## TiSiO4 (P-3m1)
SCAN results
calculated smallest direct gap: 3.692 eV

## ordered MoS0.5Se1.5, atomically thin sheet, +0.75% biaxial strain in its plane
PBEsol results
calculated smallest direct gap: 1.526 eV

## BiSbSe3, atomically thin sheet, +2% biaxial strain in its plane
HSE06 results
calculated smallest direct gap: 1.435 eV

## ordered Si0.625Ge0.375 (P-43m)
PBE0@PBE results
calculated smallest direct gap: 1.659 eV

## 1T-hafnium diselenide (P-3m1)
GW (G₀W₀@LDA) results
calculated smallest direct gap: 1.913 eV
experiment: smallest direct gap = 2.02 eV (1T, reflectivity)

## Pb2HfTiO6 (I4/m), -1.5% biaxial strain in the (001) plane
mBJ results
calculated smallest direct gap: 3.013 eV

## Ta3VO10 (Pm)
PBE results
calculated smallest direct gap: 1.093 eV

## Sr3SnI8 (P3m1)
HSE06@PBE results
calculated smallest direct gap: 2.783 eV

## GaAl2PAs2 (Imm2)
HSE06@PBE results
calculated smallest direct gap: 2.308 eV

## LiSbO3 (R-3), on the lattice of LiBiO3
r2SCAN results
calculated smallest direct gap: 2.970 eV

## Mg2Zn2S3Se (Amm2), +1% biaxial strain in the (100) plane
HSE06@PBE results
calculated smallest direct gap: 2.976 eV

## monoclinic potassium hexachlorostannate
PBE+D3(BJ) results
calculated smallest direct gap: 2.833 eV

## molybdenum disulfide (MoS2), atomically thin sheet, +1.6% biaxial strain in its plane
LDA (VWN) results
calculated smallest direct gap: 1.625 eV

## NaLiNb2O6 (R3), -3.6% biaxial strain in the (0001) plane
HSE06@PBE results
calculated smallest direct gap: 5.246 eV

## Ga6AsN5 (P31m), +1.6% biaxial strain in the (0001) plane
HSE06@PBE results
calculated smallest direct gap: 1.662 eV

## elpasolite cesium silver indium chloride, +2% uniaxial strain along [111], other dimensions held
mBJ results
calculated smallest direct gap: 2.308 eV